HSE06+D3(BJ)-ATM predicts that ordered Cd0.5Hg0.5S0.5Te0.5(11-20) surface (R3m, #160) (4.5 Å thick film) has an E_vac − E_VBM of 6.02 eV. optB88-vdW predicts that a freestanding sheet of ordered Sn0.5Ge0.5Se (Pmc2_1, #26) (1L) (remark: doubtful) has an E_vac − E_VBM of 4.94 eV. HSE gives Cl substituting for I in a sheet of MgI2 (1 in 24) an E_vac − E_VBM of 7.15 eV. In experiments on the (110) surface of ZnS (F-43m), the ionisation energy is 7.5 eV ((110) face, photoemission). PBE0@PBE predicts that zinc blende ZnS(110) surface (7.6 Å thick film) has an E_vac − E_VBM of 7.28 eV. In the lab, the (110) surface of CdTe (F-43m) shows an ionisation energy of 5.78 eV ((110) face, photothreshold). GGA-PBEsol predicts that cubic cadmium telluride(110) surface (F-43m, #216) (13.9 Å thick film) has an E_vac − E_VBM of 5.24 eV. DFT-LDA predicts that the (11-20) surface of ScNbCo2Sb2 (R3m) (4.2 Å film) has an E_vac − E_VBM of 4.26 eV. GGA-PBE gives the (11-20) surface of ferroelectric LiNbO3 (R3c) (5.2 Å film) an E_vac − E_VBM of 6.34 eV. HSE gives ordered In0.5Ga0.5As(100) surface (Pmn2_1, #31) (16.5 Å thick film) an E_vac − E_VBM of 5.26 eV. PBE+D3(BJ) predicts that a freestanding sheet of tungsten sulfoselenide (C2/m, #12) (4 ML) has an E_vac − E_VBM of 4.91 eV. rev-vdW-DF2 predicts that a sheet of GeSb2Se4 (R3m) (1 layer) (remark: doubtful) has an E_vac − E_VBM of 5.81 eV. HSE gives diamond cubic silicon(001) surface (Fd-3m, #227) (H-passivated thin film, t = 5.4 Å) an E_vac − E_VBM of 5.87 eV. PBE0@PBE gives a freestanding sheet of ordered In0.5Ga0.5Se (P-3m1, #164) (1L) (remark: doubtful) an E_vac − E_VBM of 6.67 eV. WC gives a sheet of MoSeTe (remark: doubtful) an E_vac − E_VBM of 5.18 eV. r²SCAN predicts that the (010) surface of La3LuO6 (Cm) (7.7 Å film) has an E_vac − E_VBM of 4.22 eV. GGA-PBEsol predicts that the (010) surface of B2NAs (C2/m) (5.3 Å film) has an E_vac − E_VBM of 5.21 eV. PBE+D3(BJ) gives InGaAlP3(010) surface (Imm2, #44) (5.9 Å thick film) an E_vac − E_VBM of 5.32 eV. GGA-PBEsol gives Ca2VN3(001) surface (C2/c, #15) (17.2 Å thick film) an E_vac − E_VBM of 4.54 eV. When TiO2 (phase not stated) is measured, the ionisation energy is 7.3 eV. HSE03 predicts that titania-II(100) surface (4.6 Å thick film) has an E_vac − E_VBM of 8.83 eV. GGA-PBEsol gives the (010) surface of In3PSb2 (Imm2) (6.7 Å film) an E_vac − E_VBM of 4.80 eV. GGA-PBE gives the (0001) surface of beta-Si3N4 (P63/m) (7.3 Å film) an E_vac − E_VBM of 5.76 eV. In experiments on the (110) surface of InSb (F-43m), the ionisation energy is 4.77 eV (single crystal, (110) face, 300 K, p-type, 5e14 cm-3, photoelectric emission). r²SCAN+rVV10 gives indium(III) antimonide-I(110) surface (11.7 Å thick film) an E_vac − E_VBM of 4.77 eV. GGA-PBEsol gives a freestanding sheet of ordered GeS0.25Se0.75 an E_vac − E_VBM of 4.31 eV. LDA+SOC predicts that rock salt tin monotelluride(001) surface (6.3 Å thick film) has an E_vac − E_VBM of 4.04 eV. PBE0@PBE gives the (0001) surface of Al2S3 (R-3c) (10.9 Å film) an E_vac − E_VBM of 8.01 eV.